compound  space group  case  functional  remark  result  experiment
Na2ZnGe  F-43m, #216  -  PBEsol+D3(BJ)  doubtful: it includes the strain energy of another functional's geometry  formation energy per atom -0.1 eV per atom  -
ordered In0.5Al0.5N  R3m, #160  biaxially strained by +1.5% in the (0001) plane  PET-OMAD-S+D3(BJ) (machine-learned potential)  -  energy difference ΔE with respect to the unstrained lattice 5.681 meV per atom; average in-plane stress (σxx + σyy)/2 (tensile > 0) 4.666 GPa  -
C  R-3m, #166  biaxially strained by -4.5% in the (0001) plane  rev-vdW-DF2  -  energy difference ΔE with respect to the unstrained lattice 157.3 meV per atom; average in-plane stress (σxx + σyy)/2 (tensile > 0) -69.48 GPa  -
rock-salt SrSe  -  +1.5% [001] uniaxial strain  MS2  -  directional harmonic mean hole mass ⟨1/mh*⟩⁻¹ 0.488 m0; energy difference ΔE with respect to the unstrained lattice 1.736 meV per atom; longitudinal stress in uniaxial tension (+) or compression (−) 1.383 GPa  -
AlH3  R-3c, #167  biaxially strained by -0.75% in the (0001) plane  DFT-PBEsol  -  a 4.312 Å; unit-cell parameter c 11.80 Å; mass density 1.574 g/cm³; ⟨dNN⟩ 1.724 Å; shortest Al–neighbor distance in the first coordination shell 1.724 Å; distance from Al to its farthest first-shell neighbor 1.724 Å  unstrained AlH3 (R-3c): a = 4.449, c = 11.804 Å (powder), density = 1.48 g/cm³
cubic InP  F-43m, #216  biaxially strained by -1.5% in the (001) plane  RPBE  -  volume per atom 27 Å^3/atom  unstrained InP (F-43m): volume = 25.27 Å³/atom (diffraction)
B2 TiRu  Pm-3m, #221  -  DFT-PBEsol  -  intrinsic resistivity at 300 K 5 μΩ-cm  -
dolomite CaMgC2O6  R-3, #148  at p = 6 GPa  DFT-PBEsol  -  conduction-band effective mass 2.03 m0  -
ordered CsI0.25Cl0.75  Im-3m, #229  -  DFT-PBEsol  -  relative permittivity εr (electronic contribution, averaged over directions) 3.079; n∞ (orientational average) 1.755; birefringence Δn (ne − no) 0.000  -
delafossite CuGaO2  R-3m, #166  +2% (0001) biaxial strain, out-of-plane dimension fixed  DFT-PBEsol  -  ⟨dNN⟩ 1.896 Å; shortest O–neighbor distance in the first coordination shell 1.855 Å; distance from O to its farthest first-shell neighbor 2.018 Å  -
Ba4SeO3  Pm-3m, #221  -  DFT-PBEsol  -  conduction-band effective mass 0.45 m0  -
rock-salt LaS  -  -  DFT-PBEsol  -  bulk modulus B 90 GPa  bulk modulus = 89 GPa
L10 PtZn  P4/mmm, #123  at p = 2.5 GPa  optB88-vdW  without LO-TO splitting  top zone-centre optical mode 197 cm^-1  -
cubic BaCl2  Fm-3m  at 6 GPa  GW (G0W0 from PBE)  -  theoretical electronic band gap 8.0 eV  -
AgAuSn  R3m, #160  in the AgInSn lattice  DFT-PBEsol  -  D(E) averaged from about 0.2 eV below to about 0.2 eV above EF 0.332 states/eV per atom; ⟨vF⟩ 8.574 10⁵ m/s  -
T2-MgAl2C2  P-3m1, #164  biaxially strained by -1.6% in the (11-20) plane  PET-OMat-S (machine-learned potential)  -  energy difference ΔE with respect to the unstrained lattice 5.778 meV per atom; average in-plane stress (σxx + σyy)/2 (tensile > 0) -5.071 GPa  -